tetradymite (Bi2Te2S) (space group R-3m, no. 166), (0001)-oriented surface by band alignment in G0W0 (on r²SCAN's bands) → ionisation energy by G0W0 5.65 eV, electron affinity by G0W0 at the most stable face 4.92 eV
C40 vanadium disilicide (space group P6422, no. 181) by DFT (PBEsol) → volume 12 Å³ per atom [lab value: volume 12.82 Å³/atom (diffraction)]
orthorhombic Ir1 Ru2 (space group Cmcm, no. 63) by r2SCAN meta-GGA → volume 14 Å³ per atom
cubic La1 Mg3(110) slab (space group Fm-3m, no. 225) by r²SCAN+rVV10 → work function 3.6 eV
hexagonal As2 Hf3 Ru3 Si1(10-10) slab (space group P-62m, no. 189) by r2SCAN meta-GGA → work function 3.9 eV
hexagonal C18 Ga17 Ge1 Nb36 (space group P-6m2, no. 187) by r2SCAN meta-GGA → volume 14 Å³ per atom
hexagonal Al1 B6 Zr2 (space group P6/mmm, no. 191) by r2SCAN meta-GGA → density 5.21 g/cm³, energy above competing phases 62 meV/atom, cohesive energy 6.46 eV/atom, states at Fermi level 0.15 per eV per atom
orthorhombic calcium scandate (space group Cmcm, no. 63) by HSEsol → formation energy -3.6 eV per atom
tetragonal Pd1 Sb3 Zr2(001) slab (space group P-4m2, no. 115) by r2SCAN meta-GGA → work function 4.9 eV
CaPt5 (space group P6/mmm), (21-30) surface by r2SCAN meta-GGA → work function 4.3 eV
orthorhombic Hg1 Se4 Si1 Sr1 (space group Ama2, no. 40) by r²SCAN+rVV10 → formation energy -1.0 eV per atom
triclinic Cr1 La17 O36 Sn6 (space group P1, no. 1) by r2SCAN meta-GGA (remark: the magnetic order is undecided) → net magnetic moment 0.1 μB per atom
CaMgSi (space group Pnma) by r²SCAN+rVV10 → volume 23 Å³ per atom [lab value: volume 22.93 Å³/atom (296 K, diffraction)]
TbO(OH) (space group P21/m) by rev-vdW-DF2 → density 7.10 g/cm³, energy above competing phases 10 meV/atom [lab value: density 6.98 g/cm³ (monoclinic)]
B2 MnNi, Vac_{Mn}^0 by r2SCAN meta-GGA → change of the net moment by a vacancy -4.35 μB
orthorhombic Ca1 Co1 O3 (space group Cmcm, no. 63), double counting: following, kelvin: 600 by r²SCAN+DMFT at 600 K → magnetic ions' share of the states at the poorer edge of the gap by DMFT, taken as 0 if there is no gap or a wide band sets it 0.00 %